β-Li3O4P (Pmn21), under uniaxial strain of -2% in the [100] direction; PBEsol; mean atomic volume: 9.6 Å3/atom [lab value: unstrained Li3O4P (Pmn21): volume = 9.72 Å³/atom (diffraction)]
Co2Pd2Pt (I4mm); r2SCAN; mean atomic volume: 13.5 Å3/atom
W2TiS5Te (Cm); HSE06+D3; mean atomic volume: 19.8 Å3/atom
trigonal Al6OsReU4 (P-3m1), under uniaxial strain of +1.5% in the [0001] direction; LDA; mean atomic volume: 17.2 Å3/atom
orthorhombic C4H9NO3 (P212121); r2SCAN+D3(BJ); mean atomic volume: 7.6 Å3/atom [lab value: volume = 8.38 Å³/atom (100 K, diffraction)]
monoclinic BaCaSe4Ti (P21/m); r2SCAN; mean atomic volume: 29.6 Å3/atom
C16H20S2 (P-1), at 4 GPa; HSE06+D3(BJ); mean atomic volume: 7.6 Å3/atom
monoclinic In4PbPd6Sn (C2/m); PBEsol; mean atomic volume: 17.8 Å3/atom
rhombohedral Pt (R-3m), +1% (0001) biaxial strain; TM; mean atomic volume: 15.2 Å3/atom [lab value: unstrained Pt (Fm-3m): volume = 15.09 Å³/atom (diffraction)]
orthorhombic CoMoNi2Si5 (Imm2); PET-OMat-S (machine-learned potential); mean atomic volume: 13.6 Å3/atom
tetragonal Cu3RuTi5 (I-4m2); PBEsol; mean atomic volume: 16.3 Å3/atom
trigonal CoH6K2Mg (P-3m1), at p = 7.5 GPa; HSE06; mean atomic volume: 11.3 Å3/atom
rhombohedral Al2BaO6Pb (R-3); vdW-DF2; mean atomic volume: 16.4 Å3/atom
monoclinic BiInSe2 (Pm); PBEsol; mean atomic volume: 26.6 Å3/atom
tetragonal InLa5Se4 (I4/m); PBEsol; mean atomic volume: 28.6 Å3/atom
rhombohedral N2TiV (R-3m), under uniaxial strain of +1.2% in the [11-20] direction; PBEsol; mean atomic volume: 8.9 Å3/atom